DFT results

Q: What does GGA-PBEsol give for Li2CuInAs2 (space group R3m) (at 10 GPa)?
A: The mean atomic volume is 16.0 Å³ per atom.

Q: What does r²SCAN give for hcp copper (+3% biaxial strain in the (11-20) plane)?
A: The mean atomic volume is 12.0 Å³ per atom.
Experiment gives unstrained Cu (Fm-3m) a volume of 11.83 Å³/atom (diffraction).